DFT results

Formula & Space group & Functional & Result & experiment \\
\hline
Cr3(BO3)2 & C2/m, No. 12 & r2SCAN+U & max. atomic moment 2.93 μB; magnetic polarization J 0.00 T; energy of the lowest non-ferromagnetic order relative to the ferromagnetic state -167 meV per magnetic atom & - \\
Li4BeO3 & P-1, No. 2 & DFT-PBE & theoretical density 2.15 g cm⁻³; E_coh per atom 4.47 eV/atom & - \\
Sr2Os2O7 & Fd-3m, No. 227 & DFT-r2SCAN & volume per atom 13.0 Å^3/atom & - \\
thallium oxychloride & R-3m, No. 166 & DFT-HSE06 & theoretical direct gap Eg^dir 1.84 eV & - \\
G-phase Mg6Ni16Si7 & - & DFT-r2SCAN & theoretical density 6.05 g cm⁻³; energy relative to competing phases -59 meV per atom; E_coh per atom 4.58 eV/atom; N(EF) 0.58 per eV per atom & - \\
beta-hafnium molybdate & C2/c, No. 15 & r2SCANh & theoretical direct gap Eg^dir 4.28 eV; theoretical Eg^SOC 4.20 eV; theoretical density 5.86 g cm⁻³; energy relative to competing phases -9 meV per atom & - \\
yttrium oxyiodide & P4/nmm, No. 129 & DFT-HSE06 & theoretical band-gap energy 4.45 eV & - \\
HfHg & Imma, No. 74 & DFT-r2SCAN & bulk modulus 114 GPa & - \\
Mn6Ru2Cu & I4/mmm, No. 139 & DFT-r2SCAN & formation energy from the elements -0.12 eV/atom & - \\
ZrRh3 & P63/mmc, No. 194 & DFT-r2SCAN & theoretical density 10.88 g cm⁻³; energy relative to competing phases 31 meV per atom; E_coh per atom 6.21 eV/atom; N(EF) 0.74 per eV per atom & - \\
LaAuSn & P63mc, No. 186 & DFT-r2SCAN & modulus of rigidity (G) 36.3 GPa; E 94 GPa & - \\
Cu2ZnO4 & Imma, No. 74 & DFT-r2SCAN & max. atomic moment 0.99 μB; magnetic polarization J 0.65 T; magnitude of the spin polarization at the Fermi level 81 %; energy of the lowest non-ferromagnetic order relative to the ferromagnetic state 19 meV per magnetic atom & - \\
TlCuF6 & R-3, No. 148 & DFT-r2SCAN & max. atomic moment 1.21 μB; magnetic polarization J 0.00 T; energy of the lowest non-ferromagnetic order relative to the ferromagnetic state -5.8 meV per magnetic atom & - \\
LaRhSi & P4/nmm, No. 129 & DFT-r2SCAN & theoretical density 6.77 g cm⁻³; energy relative to competing phases 51 meV per atom; E_coh per atom 5.68 eV/atom; N(EF) 0.16 per eV per atom & - \\
Au2InGa2 & P63/mmc, No. 194 & DFT-r2SCAN & bulk modulus 91 GPa & - \\
BeCr2O4 & Pnma & r2SCAN+U & modulus of rigidity (G) 127.4 GPa; E 321 GPa & - \\
La3Cu3Sb4 & I-43d, No. 220 & DFT-HSE06 & theoretical direct gap Eg^dir 0.57 eV & - \\
SiNH & Pmn21, No. 31 & DFT-HSE06 & theoretical direct gap Eg^dir 6.30 eV & - \\
C5H2NBrCl4 & P1, No. 1 & r2SCAN+D4 & formation energy from the elements -0.04 eV/atom & - \\
Mn2Fe4BP2 & Amm2, No. 38 & DFT-PBE & magnetic moment per atom 1.40 μ_B/atom & - \\
K2SnTe5 & I4/mcm, No. 140 & HSEsol & theoretical band-gap energy 1.05 eV & - \\
MgZrNiCd & F-43m, No. 216 & r2SCAN+rVV10 & formation energy from the elements -0.12 eV/atom & - \\
cesium metaphosphate & Pnma, No. 62 & DFT-PBE & theoretical direct gap Eg^dir 4.81 eV & - \\
Ca2MnSF4 & P63/mmc, No. 194 & r2SCAN+U & theoretical band-gap energy 3.26 eV & - \\
palladium(II) fluoride & I41/amd, No. 141 & DFT-HSE06 & volume per atom 15.5 Å^3/atom & PdF2 (P42/mnm): volume = 13.87 Å³/atom (diffraction) \\
HgBO2 & P21/c, No. 14 & r2SCAN+rVV10 & magnetic moment per atom 0.00 μ_B/atom & - \\
LiMnTc2O6 & R3, No. 146 & r2SCAN+U & volume per atom 10.4 Å^3/atom & - \\
Pt5HgP & P4/mmm, No. 123 & DFT-r2SCAN & theoretical density 18.00 g cm⁻³; energy relative to competing phases -5 meV per atom; E_coh per atom 4.86 eV/atom; N(EF) 0.39 per eV per atom & - \\
CeNH & F-43m, No. 216 & DFT-r2SCAN & volume per atom 13.3 Å^3/atom & - \\
manganic sulfate & P1, No. 1 & r2SCAN+U & bulk modulus 52 GPa & - \\
Ni2CoO2(BO3) & P2/m, No. 10 & DFT-r2SCAN & magnetic moment per atom 0.00 μ_B/atom & - \\
Mn2VF6 & P-31m, No. 162 & DFT-r2SCAN & theoretical density 4.09 g cm⁻³; E_coh per atom 4.73 eV/atom & - \\